With PBEsol+DMFT, we obtain for FeCo8 (I4/mmm) (-0.8% uniaxial strain along [100]) a calculated electronic band gap of 0.00 eV.
With r2SCAN, we obtain for Nb5Cr3 (P4/mmm) a ρ of 8.315 g/cc, a mean nearest-neighbour distance of 2.661 angstrom, an a-axis lattice constant of 3.114 angstrom, a c-axis length of 12.78 angstrom and a mean distance between the Nb site and its first-shell neighbors of 2.897 angstrom.
Calculations on orthorhombic molybdenum diarsenide (Cmc2₁) (+2% (001) biaxial strain, out-of-plane dimension fixed) with AM05 yield a density of electronic states g(E) within roughly 0.2 eV on either side of the Fermi level of 0.225 states/eV per atom.
Calculations on trigonal HfMoNb (P3m1) with r2SCAN yield a mean atomic volume of 18.2 Å^3/atom.
Calculations on tetragonal Bi₂MnSr (I-4m2) with SevenNet-l3i5 (machine-learned potential) yield a mean atomic volume of 30.4 Å^3/atom. When Bi2MnSr (I4/mmm) is measured, the volume is 30.32 Å³/atom (diffraction).
Calculations on UFe2Si2 (I4/mmm) (+2.25% biaxial strain in the (001) plane) with PBEsol+SOC yield a magnetic moment per atom of 0.06 Bohr magnetons per atom.
Calculations on hexagonal AgBaBi (P6₃/mmc) with PBEsol yield an a-axis lattice constant of 4.920 angstrom, a c-axis length of 9.138 angstrom, a ρ of 7.875 g/cc and a mean nearest-neighbour distance of 3.109 angstrom. Measurements on it find a = 4.942, c = 9.125 Å (293 K, diffraction).
With PET-OMat-S (machine-learned potential), we obtain for tetragonal Nb₄Si₃ (I4/mmm) a heat of formation of -0.35 eV/atom.
With mBEEF, we obtain for tetragonal CFe₂RuZn (P4/mmm) ([001] axis strained uniaxially by +2.4%) a mean atomic volume of 11.7 Å^3/atom.
With r2SCAN, we obtain for Ba2TlP2 (Cmc21) a ρ of 5.449 g/cc, a mean nearest-neighbour distance of 2.955 angstrom, an a-axis lattice constant of 4.488 angstrom, a b-axis length of 17.01 angstrom, a c-axis length of 8.639 angstrom and a mean distance d_avg of the 3 nearest atoms from the Tl site of 2.787 angstrom.
With HISS, we obtain for C3H12AlN (R3m) (at 2 GPa) a calculated electronic band gap of 7.39 eV.
Calculations on orthorhombic C₂H₁₀N₂Se₅ (P2₁2₁2) with r2SCAN+D3(BJ) yield a heat of formation of -0.06 eV/atom.